{"compound": "Sn₂CuNiPd₄", "space_group": "Pmmm", "method": "PBEsol", "density of states within about 0.2 eV of the Fermi energy [states/eV per atom]": 0.389}
{"compound": "CuPt₄Ni₃", "space_group": "P4/mmm", "system": "+3% strain along [001], no Poisson relaxation", "method": "HSE06", "theoretical energy gap [eV]": 0.00}
{"compound": "Zn₁₂ScHfY₂", "space_group": "P-6m2", "method": "PBEsol", "reflectance (589 nm) [%]": 57.94, "n at 589 nm": 2.177, "absorption index k at 589 nm": 3.257, "n at 193 nm": 1.054, "absorption index k at 193 nm": 2.424}
{"compound": "C₂₈H₁₀F₈Se₄", "space_group": "P2₁/c", "system": "same cell size and shape as C₂₈H₁₀F₈S₄", "method": "rVV10", "remark": "doubtful", "hole conductivity effective mass (directional harmonic mean) [mₑ]": 1.429}
{"compound": "Ga₂Ru₃Mo₃", "space_group": "R3m", "system": "(0001)-plane biaxial strain: +3%", "method": "PBEsol", "cell volume per atom [Å³/atom]": 14.7}
{"compound": "discandium trisulfide", "space_group": "Fddd", "method": "HSE06", "theoretical minimum direct band gap [eV]": 2.038, "hole conductivity effective mass (directional harmonic mean) [mₑ]": 0.461, "observed": "band gap 2.53 eV (powder, diffuse reflection spectroscopy)"}
{"compound": "Co₂Ru₃Mo₃", "space_group": "Pmm2", "method": "MACE-MPA-0 (machine-learned potential)", "Hill shear modulus [GPa]": 78.26, "Young's modulus (Voigt–Reuss–Hill average) [GPa]": 213.1, "isotropic Poisson ratio (VRH)": 0.362, "polycrystalline longitudinal sound velocity [km/s]": 5.832, "aggregate shear-wave velocity VS [km/s]": 2.715, "Debye characteristic temperature from elastic data [K]": 378.9}
{"compound": "InCuAuHf", "space_group": "F-43m", "method": "HSE06", "density of states within about 0.2 eV of the Fermi energy [states/eV per atom]": 0.279}
{"compound": "BeCd3S4", "space_group": "I-42m", "method": "r2SCAN", "unit-cell edge length a [angstrom]": 5.638, "lattice parameter c [angstrom]": 11.13, "ρ_calc [g/cc]": 4.455, "average nearest-neighbor distance [angstrom]": 2.289}
{"compound": "VSiC₂", "space_group": "P3m1", "system": "+1% strain along [11-20], no Poisson relaxation", "method": "HSE12s", "theoretical energy gap [eV]": 0.00}
{"compound": "Freon 12", "space_group": "Fdd2", "system": "1 GPa", "method": "rev-vdW-DF2", "CBM effective mass [mₑ]": 2.45}
{"compound": "InPd₃Ag₃Sb", "space_group": "Imm2", "system": "under biaxial strain of +2.4% in the (010) plane, other dimensions fixed", "method": "HSE06", "theoretical energy gap [eV]": 0.00}